Simulation summary

SevenNet-l3i5 (machine-learned potential) gives the (001) surface of RuNiGe2 (space group P21) (9.5 Å film) an E_surf of 1.5 J/m2.
HSE06@PBE gives the (11-20) surface of MgZnTe2 (space group R3m) (4.4 Å film) a computed lowest direct band-gap energy E_dir of 3.401 eV.
HSE06@PBE gives a 2D sheet of 4H-cadmium iodide (space group P6_3mc) (2 layers) a computed lowest direct band-gap energy E_dir of 3.371 eV. As measured, CdI2 (P63mc) has a smallest direct gap of 3.8 eV (at an unstated temperature, by optical reflectivity, on a single crystal).
GGA-PBE gives Ga substituting for Ge (site 1 of 2) in HfGe2SiO8 (space group Pmmm) (1 in 6) (remark: doubtful) a total magnetic moment per cell of 0.142 Bohr magnetons and a largest atomic spin magnetic moment of 0.014 Bohr magnetons.